DFT results

| crystal | space group | system | functional | remark | highest-frequency Γ mode without LO–TO splitting [cm-1] | experiment |
|---|---|---|---|---|---|---|
| monoclinic Ba2CuAgCd2S5 | Cm | +2.25% biaxial strain in the (001) plane | DFT-PBEsol | without LO-TO splitting | 297 | - |
| Ti3Sn | Pm-3m | +0.8% biaxial strain in the (001) plane | BEEF-vdW | without LO-TO splitting | 248 | - |
| chalcopyrite MgSiP2 | I-42d | +1.5% shear strain between [100] and [001] | DFT-PBEsol | without LO-TO splitting | 481 | - |
| tetragonal Ag2HgSiSe4 | I-42m | +4.5% shear strain between [110] and [001] | DFT-PBEsol | without LO-TO splitting | 396 | - |
| beta-TaNO | - | +0.8% biaxial strain in the (010) plane | DFT-r2SCAN | without LO-TO splitting | 841 | unstrained TaNO (P21/c): highest zone-centre phonon 835 cm⁻¹ (powder, Raman at ambient conditions) |
| tetragonal Nb4Si3GeS4 | I-42m | on the lattice of Nb4Si3GeSe4 | r2SCAN+D3(BJ) | without LO-TO splitting | 487 | - |
| tetragonal Ca3LaFe4C4 | I4mm | -0.5% biaxial strain in the (100) plane | SevenNet-0 (machine-learned potential) | without LO-TO splitting | 479 | - |
| orthorhombic Li3Ti3Ir3SnSi2 | Imm2 | +1.5% biaxial strain in the (100) plane | DFT-HSE06 | without LO-TO splitting | 492 | - |
| InAlAsSb | Pmm2 | +1.2% uniaxial strain along [010] | MACE-MPA-0 (machine-learned potential) | without LO-TO splitting | 310 | - |
| Ba4Bi2O | I4mm | - | DFT-PBEsol | without LO-TO splitting | 230 | - |
| tetragonal BaMn2NAs | I4mm | - | DFT-PBEsol | without LO-TO splitting | 426 | - |
| triclinic ZnTlAlSe3Te | P1 | -1.5% biaxial strain in the (001) plane, other dimensions held | PET-MAD-S 1.6 (machine-learned potential) | without LO-TO splitting | 355 | - |
| quaternary Heusler MnCoNiSn | F-43m | - | DFT-r2SCAN | without LO-TO splitting | 236 | - |
| Hf2SnS6 | P-3m1 | at 1.5 GPa | HSE06+D3 | without LO-TO splitting | 379 | - |
| rhombohedral Cd4Hg3S6Se | R3m | at 1 GPa | DFT-r2SCAN | without LO-TO splitting | 298 | - |
| orthorhombic RbSc2Cl7 | Cmmm | +3% biaxial strain in the (001) plane | r2SCAN+D3(BJ) | without LO-TO splitting | 288 | - |
| monoclinic ScInSb2Se2Te4 | Pm | - | r2SCAN+D3(BJ) | without LO-TO splitting | 234 | - |
| tetragonal Tl2HSI | P4mm | - | DFT-PBEsol | without LO-TO splitting | 2531 | - |
| rhombohedral SrAg2PbCl6 | R-3 | - | DFT (LDA) | without LO-TO splitting | 249 | - |
| rhombohedral GaAl3AsSb3 | R3m | +3% uniaxial strain along [1-100] | DFT-r2SCAN | without LO-TO splitting | 354 | - |
| trigonal SrMgAu2Si2 | P-3m1 | - | HSEsol | without LO-TO splitting | 289 | - |
| tetragonal SrCr2C2 | I4/mmm | - | HISS | doubtful; without LO-TO splitting | 487 | - |
| rhombohedral ZnSiN2 | R-3m | at 4 GPa | DFT-PBEsol | without LO-TO splitting | 736 | - |
| In5Sb3S3 | Pmm2 | - | PET-OMat-S (machine-learned potential) | without LO-TO splitting | 342 | - |